compound, symmetry, case, theory, remark, result, lab value
NiCoSi4, R-3m, at 1.5 GPa, CHGNet 0.3.0 (machine-learned potential), -, cell volume per atom 12.9 Å^3/atom, -
tetragonal PbTiO₃, P4mm, -, PBE, doubtful: it relaxed to a cell whose proportions differ from the given one's by over 8%, cell volume per atom 14.1 Å^3/atom, "volume = 12.68 Å³/atom (298 K, diffraction)"
frankdicksonite (BaF₂), -, -, MACE-MPA-0 (machine-learned potential), without LO-TO splitting, highest Γ-point phonon frequency 242 1/cm, "highest zone-centre phonon = 240.9 cm⁻¹ (fluorite, single crystal, 300 K, Raman spectroscopy)"
triclinic W₃Mo, P1̄, -, PBE, -, calculated band gap E_g 0.00 eV, -
hexagonal RbSr₂AsI₂, P6̄m2, -, PBE, doubtful, "relative permittivity ε_r (electronic contribution, averaged over directions) 5.149; n_avg (long-wavelength limit, mean over directions) 2.269", -
trigonal Cd₂SeTe, P3m1, -, PET-OMAD-S (machine-learned potential), -, B_0 44 GPa, -
tetragonal In₂Se, I4/mmm, in the Ag₂Se lattice, PBEsol, -, softest optical mode frequency at q = 0 (negative if unstable) 137.0 1/cm, -
tetragonal SrZrPd₄Si₄, P4mm, -, PBEsol, doubtful: it includes the strain energy of another functional's geometry, enthalpy of formation -0.75 eV per atom, -
orthorhombic Ag₂SiO₃, Cmcm, -, PBEsol, -, effective mass of electrons 0.67 m_e, -
alpha-quartz-type BeF₂, -, -0.75% (0001) biaxial strain, PBEsol, -, strain energy 0.636 meV per atom; mean biaxial stress (tension positive) -0.370 GPa, -
rhombohedral Al₅P₄As, R3m, -, PBEsol, -, effective mass of electrons 0.32 m_e, -
orthorhombic SnSiO₄, Cmmm, +1.5% (010) biaxial strain, PBE0@PBE, -, calculated band gap E_g 4.35 eV, -